In experiments on YIr (Pm-3m), the volume is 19.65 Å³/atom (diffraction). B2 YIr (Pm-3m) was studied in HSE, where its mean atomic volume equals 20.2 Å³/atom.